Computed values

We ran PBE+D3(BJ) on La5Ge3 (space group P63/mcm) and found that its volume is 30.0 Å³/atom.
We ran CHGNet 0.3.0 (machine-learned potential) on 27R-carborundum (+2.4% [1-100] uniaxial strain) and found that its volume is 10.6 Å³/atom. Experiment gives unstrained SiC (27-layer polytype, R3m) a volume of 10.34 Å³/atom (diffraction).
We ran GGA-PBEsol on HNaO$_6$P$_2$ (space group R32) and found that its volume is 7.3 Å³/atom.
When Ba$_3$FeNb$_2$O$_9$ (space group C2/m) is calculated with PBE+U, the volume is 14.3 Å³/atom.
When AuInSb$_2$ (space group C2/m) is calculated with AM05, the volume is 24.5 Å³/atom.
When Si3C (space group P3m1) (+2.4% biaxial strain in the (0001) plane) is calculated with SevenNet-0 (machine-learned potential) (remark: doubtful: it relaxed to a cell whose proportions differ from the given one's by over 8%), the volume is 14.6 Å³/atom.
We ran rVV10 on AlBNP (space group P-6m2) and found that its volume is 16.2 Å³/atom.
When F$_8$HgMg$_3$ (space group Pmmm) is calculated with SevenNet-l3i5+D3(BJ) (machine-learned potential), the volume is 12.7 Å³/atom.
When Co$_4$Ge$_3$Si (space group R3) is calculated with PET-OMat-S (machine-learned potential), the volume is 12.1 Å³/atom.
We ran GGA-PBE on CdSSeZn (space group Pm) and found that its volume is 24.7 Å³/atom.
We ran GGA-PBE on Ru2CoNiSi8 (space group C2/m) (+2% biaxial strain in the (001) plane) and found that its volume is 14.4 Å³/atom.
We ran GGA-PBE on GeSi (space group R-3m) ((0001) biaxial strain, ε = +2%) and found that its volume is 22.8 Å³/atom.